Simulation summary

* Cs₂AgHg₂Br₈ (C2/m): HSE06 computed band gap 1.25 eV
* α-LaB₃O₆: r²SCAN+rVV10 computed band gap 5.54 eV
* MnCoGa (I4mm), no spin: r2SCAN computed band gap 0.00 eV
* MgZnS2 (P-4m2): DD-r²SCANH with spin-orbit coupling computed band gap 4.66 eV
* Cr₃(PO₄)₂ (P2₁/c): r²SCAN+U computed band gap 2.10 eV
* Nd₅AgTe₄ (Immm): r2SCAN (remark: 4f levels left out) computed band gap 0.00 eV
* Sr₆HfO₈ (Fm3̄m): G0W0 with spin-orbit coupling computed band gap 5.77 eV
* SbSiTe3 (R-3): HSE06 with spin-orbit coupling computed band gap 0.67 eV [experiment: band gap = 0.6 eV (powder, optical absorption edge)]
* Cs₆PdSn₂ (R3̄m): r2SCAN computed band gap 0.00 eV
* brownmillerite Sr₂In₂O₅ (Ima2): DD-r²SCANH with spin-orbit coupling computed band gap 3.37 eV
* Ho₈Cu₈CdPb₇ (Fmm2), no spin: r2SCAN (remark: 4f levels left out) computed band gap 0.00 eV
* RhPt2 (Immm): r2SCAN computed band gap 0.00 eV